r²SCAN predicts that BaAl2TeI6 (P1, #1) has a volume of 44 Å³/atom.
r²SCAN gives RhAuAl4 (I41/amd, #141) a volume of 17 Å³/atom.
GGA-PBEsol predicts that Zr2TiMoSb2 (P-4m2, #115) has a volume of 20 Å³/atom.
r²SCAN gives NaBaCd4As4 (P2/m, #10) a volume of 27 Å³/atom.
r2SCAN+D4 predicts that mercury(II) bromide (HgBr2) (R-3m, #166) has a volume of 30 Å³/atom. As measured, HgBr2 (Cmc21) has a volume of 32.73 Å³/atom (diffraction).
HSE06+D3 gives AsSBr (Pna21, #33) a volume of 25 Å³/atom.
r2SCAN+rVV10 gives Ba3AsN (P63/m, #176) a volume of 30 Å³/atom.
r2SCAN+rVV10 predicts that CaPb2TeO6 (P21/c, #14) has a volume of 14 Å³/atom.
r²SCAN predicts that BaPd4As4 (I4/m) has a volume of 22 Å³/atom.
HSE predicts that ZnGaBS4 (I-4, #82) has a volume of 18 Å³/atom.
r2SCAN+rVV10 predicts that NaBa2Bi3 (I4mm, #107) has a volume of 36 Å³/atom.
r2SCAN+rVV10 gives KNa2PS4 (Pmn21, #31) a volume of 24 Å³/atom.
r²SCAN predicts that ScNi2Si2 (I4/mmm, #139) has a volume of 14 Å³/atom.
HSE gives Li3AlCl6 (R3, #146) a volume of 19 Å³/atom.
r2SCAN+rVV10 gives SnNBr (Pmmn, #59) a volume of 21 Å³/atom.
r²SCAN gives LiCdSb3O6 (R3, #146) a volume of 17 Å³/atom.
HSE gives Sc(CN2)F (C2/m) a volume of 15 Å³/atom.
r²SCAN gives dilithium peroxide (Li2O2) (R-3, #148) a volume of 11 Å³/atom. Experiment gives Li2O2 (P63/mmc) a volume of 8.47 Å³/atom (diffraction).
r²SCAN gives Na2PdSb (F-43m, #216) a volume of 20 Å³/atom.
r2SCAN+rVV10 gives Tl2SnSeS (R3m, #160) a volume of 28 Å³/atom.
r²SCAN predicts that Li2Be2SbAs (P-4m2, #115) has a volume of 15 Å³/atom.
r²SCAN predicts that SrBiO2Cl (Cmcm, #63) has a volume of 20 Å³/atom.
r²SCAN predicts that ScPb (I41/amd, #141) has a volume of 24 Å³/atom.
r²SCAN predicts that TiSi2-type titanium digermanide has a volume of 16 Å³/atom. Experiment gives TiGe2 (Fddd) a volume of 15.97 Å³/atom (diffraction).